[PET-OMat-S (machine-learned potential)] CoRh7 (space group Fm-3m) (remark: not the ground state): Hill-averaged shear modulus GH = 135.5 GPa, polycrystalline Young's modulus (Hill) = 338.2 GPa, C11 = 351.2 GPa, C12 = 159.5 GPa, C44 = 170.9 GPa, ν_VRH = 0.248
[PET-OMAD-S (machine-learned potential)] B1 ZrN: B0 = 240 GPa [experimental value: bulk modulus = 248 GPa]
[SOGGA] MnGa (space group P2₁3): average DOS within approximately ±0.2 eV of the Fermi level = 0.883 states/eV per atom, spin polarisation in the vicinity of the Fermi level = -24.99 %, highest spin magnetic moment among all atomic sites = 2.096 Bohr magnetons
[r²SCAN+rVV10] PbO (space group Pnma), (100) plane strained biaxially by -2%: volume per atom = 18.3 Å3/atom [experimental value: unstrained PbO (P4/nmm): volume = 19.84 Å³/atom (diffraction)]
[HSE] Tl₃AsSe₃ (space group R3m), P = 1 GPa: lattice parameter along the a axis = 9.955 Å, c-axis lattice parameter = 7.129 Å, crystallographic density Dx = 7.531 g/cm3, mean nearest-neighbour distance = 2.717 Å, shortest Tl nearest-neighbour distance = 3.157 Å, distance from thallium to the furthest atom in its first coordination sphere = 3.972 Å [experimental value: Tl3AsSe3 (R3m) at ambient pressure: a = 9.87, c = 7.094 Å (diffraction), density = 7.83 g/cm³]
[HSE06+D3] BiSI (space group P3m1): calculated band gap = 2.53 eV [experimental value: BiSI (Pnma): band gap = 1.56 eV (experimental value quoted from Springer Materials)]
[PET-OMat-S (machine-learned potential)] CaRu₂GeAs (space group I4mm), (100) plane strained biaxially by +1%, remaining dimensions unchanged: min. optical phonon freq. at Γ (imag. as negative) = 127.1 cm-1
[r²SCAN] YFe₂Ga₂C (space group P4/mmm), (001) plane strained biaxially by -1.5%: min. optical phonon freq. at Γ (imag. as negative) = 133.2 cm-1
[vdW-DF2] YRuAl (space group P-6m2), using the YRuGa cell parameters: calculated band gap = 0.00 eV
[GFN1-xTB (tight binding)] beta-Ga₂O₃ (space group C2/m), uniaxial strain ∥ [100]: -0.8%: E_strain = 0.208 meV per atom, stress along the uniaxial loading direction (positive for tension) = -0.820 GPa
[PET-OMat-S (machine-learned potential)] NbWAl (space group Cmcm): ΔEf = -0.09 eV/atom
[r²SCAN] GaAl₂P₃ (space group Imm2) (remark: without LO-TO splitting): highest optical phonon frequency at Γ = 447 cm-1
[PBE0-1/3] AlBP₂ (space group P3m1), +1.5% [1-100] uniaxial strain, lateral dimensions fixed: calculated Eg (direct) = 3.171 eV
[LDA] BaMg₂S₃ (space group P-3m1): ΔEf = -1.68 eV/atom
[PET-OMat-S (machine-learned potential)] C49 TiSi₂, +4.5% [001] uniaxial strain, lateral dimensions fixed: E_strain = 22.63 meV per atom, stress along the uniaxial loading direction (positive for tension) = 10.76 GPa
[optPBE-vdW] Hf4Ru (space group I4/m): volume per atom = 20.2 Å3/atom
[GGA-PBEsol] RhPdAg4 (space group Pmmm): lattice parameter along the a axis = 2.768 Å, lattice constant b = 4.023 Å, c-axis lattice parameter = 8.459 Å, crystallographic density Dx = 11.29 g/cm3, mean nearest-neighbour distance = 2.768 Å
[GGA-PBEsol] YAuTe₂ (space group R-3m): calculated Eg (direct) = 1.201 eV
[r²SCAN] CsLiO2Cl (space group Cm) (remark: doubtful: two programs disagree under PBEsol): c-axis lattice parameter = 8.066 Å
[r²SCAN] Sr₂HfO₄ (space group Pbam), (001) plane strained biaxially by +1.5% (remark: without LO-TO splitting): highest optical phonon frequency at Γ = 628 cm-1
[GGA-PBEsol] CoRu₃Ni₄ (space group P4/mmm): ΔEf = 0.15 eV/atom
[LDA] SrH₂ (space group Pnma), using the CaH₂ cell parameters: calculated band gap = 2.51 eV
[MACE-MPA-0 (machine-learned potential)] CdHg₄Se₂Te₃ (space group R3m): volume per atom = 34.6 Å3/atom
[r²SCAN] Be2Mg2STe3 (space group Pmm2): calculated band gap = 2.07 eV
[HSE] YTiRh₂ (space group P4/mmm): average DOS within approximately ±0.2 eV of the Fermi level = 0.501 states/eV per atom, average vF = 4.389 10⁵ m/s
[r²SCAN+rVV10] Cd₂Ge₂P₃Sb (space group C2): ΔEf = -0.08 eV/atom
[r²SCAN] Ga2AlInAs3Sb (space group Cm): crystallographic density Dx = 5.089 g/cm3, mean nearest-neighbour distance = 2.506 Å, lattice parameter along the a axis = 8.331 Å, lattice constant b = 8.345 Å, c-axis lattice parameter = 7.198 Å, ∠(a, c) of the conventional cell = 125.0 degrees
[HSE12s] BaZn₃Si (space group R3m): calculated band gap = 0.00 eV
[PBEsol+D3(BJ)] Cu₂HgSnSe₂STe (space group Cm): average DOS within approximately ±0.4 eV of the Fermi level = 0.156 states/eV per atom
[r²SCAN] LiAgB₂Te₄ (space group I-4) (remark: without LO-TO splitting): highest optical phonon frequency at Γ = 528 cm-1
[GGA-PBEsol] YTiN₂ (space group R-3m): electrical resistivity at 300 K = 17.3 μΩ-cm
[r²SCAN] K2BaCd2O4 (space group C2/m): calculated Eg (direct) = 1.853 eV